inverse Heusler Fe2CoSi (+1% (001) biaxial strain) was studied in LDA, where its net magnetic moment μ equals 1.2 μB per atom. In the lab, unstrained Fe2CoSi (F-43m) shows a saturation moment per atom of 1.3 μB (polycrystal, 1.8 K, SQUID magnetometry).

Within r²SCAN, In2Cu (P-3m1) is found to have a cell volume per atom of 21 A^3/atom.

Within HISS+SOC, C1 Sb1 V2 (P63/mmc) (+4.5% equibiaxial strain in (0001), other strain components zero) is found to have a density of states within about 0.2 eV of the Fermi energy of 0.424 states/eV per atom.

Cl6 Cu1 K1 Mn1 (P312) was studied in r2SCAN+rVV10, where its maximum local spin moment equals 3.885 Bohr magnetons.

Within r²SCAN, Pb3 Se2 Sn1 Te2 (P4/mmm) (uniaxial [110] strain of +0.75%) is found to have an elastic strain energy of 0.640 meV atom⁻¹ and a uniaxial stress (tension positive) of 0.883 GPa.

Within r²SCAN, Ag1 Al1 Cu2 (Pm) (uniaxial [010] strain of +1.2%) is found to have a cell volume per atom of 14 A^3/atom.

Within SevenNet-l3i5 (machine-learned potential), Ag2 Br6 Te1 (R-3) (R3 configuration, 33% heteroatomic pairs) (remark: doubtful: it includes the strain energy of another functional's geometry) is found to have a relative energy taking the R-3 atomic ordering with 67% unlike-species pairs as zero of 153.8 meV atom⁻¹.

Mg2 S2 Te3 Zn3 (R3m) (uniaxial strain ∥ [1-100]: -3%, transverse dimensions constant) was studied in r²SCAN, where its hole eff. mass (directional harmonic avg.) equals 0.323 m_e, its elastic strain energy equals 6.874 meV atom⁻¹ and its uniaxial stress (tension positive) equals -2.741 GPa.

Ti8CuPdZn2 (I4/mmm) was studied in PET-OMAD-S (machine-learned potential), where its K0 equals 118 GPa.

Within MACE-MPA-0 (machine-learned potential), Co1 Si1 V1 (Pnma) (+1% (010) biaxial strain) is found to have a cell volume per atom of 12 A^3/atom. When unstrained Co1 Si1 V1 (Pnma) is measured, the volume is 12.23 Å³/atom (293 K, diffraction).

Within rSCAN, Au4 Ni1 Y1 (F-43m) (keeping the YPdAu4 lattice) is found to have a density of states within about 0.2 eV of the Fermi energy of 0.668 states/eV per atom.

Within SevenNet-0 (machine-learned potential), Ag2 Bi1 In5 Ni2 (P3m1) (+1.5% (0001) biaxial strain) is found to have an elastic strain energy of 2.227 meV atom⁻¹ and a mean in-plane normal stress in the tension-positive convention of 1.089 GPa.

Hg1 Se1 Te1 Zn1 (P3m1) was studied in SevenNet-0 (machine-learned potential), where its cell volume per atom equals 30 A^3/atom.

HgTe (mercury telluride) (P6422) was studied in Stillinger-Weber (force field), where its K0 equals 53 GPa. Measurements on HgTe (zincblende, F-43m) find a bulk modulus of 47.5 GPa (low-temperature limit).

cubic cadmium selenide (F-43m) (uniaxial [111] strain of +2.25%) was studied in OFR2, where its electron effective mass m* equals 0.07 m_e. When CdSe (F-43m) is measured, the electron mass is 0.119 m_e (film, doped, 10.5 nm, 4.2 K, cyclotron resonance).

Within r²SCAN, Al1 In3 P2 Sb2 (P3m1) (+1% (10-10) biaxial strain) is found to have a c of 14.46 Å, a mass density of 4.820 g cm⁻³, a mean nearest-neighbour (NN) spacing of 2.598 Å, a distance from indium to the closest atom in its first coordination shell of 2.579 Å, a longest In–neighbour distance in the first coordination sphere of 2.855 Å and a strain perpendicular to the (10-10) plane of -0.824 %.

Cs2 H1 K1 O8 S2 (C2/m) was studied in GGA-PBEsol (remark: without LO-TO splitting), where its top zone-centre optical mode equals 1523 1/cm.

Within PET-MAD-S 1.6+D3(BJ) (machine-learned potential), Ag2 S1 Sn1 Te3 Zn1 (Cm) (+1% (001) biaxial strain) is found to have an elastic strain energy of 0.872 meV atom⁻¹ and a mean in-plane normal stress in the tension-positive convention of 0.455 GPa.

MnAl (manganese aluminum) (Pm-3m) was studied in LDA, where its density of states within about 0.2 eV of the Fermi energy equals 1.196 states/eV per atom, its ⟨vF⟩ equals 2.334 10⁵ m/s, its spin polarization near EF equals -77.24 % and its maximum local spin moment equals 1.876 Bohr magnetons. When MnAl (τ, P4/mmm) is measured, the ordered moment is 1.94 μB (for Mn).

InGa3BP5 (R3m) (-2.25% biaxial strain in the (11-20) plane) was studied in evGW0@r2SCAN (remark: doubtful: the result may owe much to the strain of another method's geometry), where its calculated E_gap equals 0.8 eV.

ordered Nb0.75Ta0.25Co (P4/mmm) was studied in r²SCAN, where its elastic Debye temperature θD equals 410.2 K.

Sc2SbTe (Pmmn) was studied in PET-OMAD-S (machine-learned potential), where its ΔEf equals -1.1 eV per atom.

Within GGA-PBEsol, Al5 As3 Se3 (Pmm2) (at p = 0.5 GPa) is found to have a hole eff. mass (directional harmonic avg.) of 0.830 m_e.

B3 C2 Gd2 (Cmmm) was studied in GGA-PBEsol, where its net magnetic moment μ equals 2.0 μB per atom.

Within OFR2, Ag1 As1 Sn1 (C2) (keeping the AuSnAs lattice) is found to have a density of states within about 0.2 eV of the Fermi energy of 0.131 states/eV per atom.

S2 Sc2 Te1 (I4/mmm) was studied in SevenNet-l3i5 (machine-learned potential), where its min. optical phonon freq. at Γ (imag. as negative) equals -81.20 1/cm.

Within rVV10, δ-gallium selenide is found to have a Hill-averaged shear modulus GH of 17.40 GPa, a Hill Young's modulus EH of 44.01 GPa, a c11 of 85.83 GPa, a c12 of 23.68 GPa and a c13 of 11.97 GPa.

VCu (P4/mmm) (on the lattice of VNi) was studied in r²SCAN, where its mean nearest-neighbour (NN) spacing equals 2.498 Å and its avg. NN distance at the Cu site (12 neighbors) equals 2.540 Å.

Within HSE06+D3, XeF4 (xenon tetrafluoride) (I4/m) (applied [001]–[110] shear of +3%) is found to have a calculated lowest direct band-gap energy E_dir of 5.393 eV, an elastic strain energy of 0.357 meV atom⁻¹ and a shear component of the stress tensor of 0.069 GPa.

Fe1 Mo1 (Pm-3m) was studied in PBEsol+SOC, where its density of states within about 0.2 eV of the Fermi energy equals 1.044 states/eV per atom, its maximum local spin moment equals 1.767 Bohr magnetons and its magnitude of the largest atomic orbital magnetic moment equals 0.049 Bohr magnetons.

Within rev-vdW-DF2, Bi1 I4 Te2 (P-1) is found to have a cell volume per atom of 42 A^3/atom.

Nb2Re2S7Te (Pm) (+0.5% uniaxial strain along [010]) was studied in r2SCAN+D3(BJ), where its cell volume per atom equals 19 A^3/atom.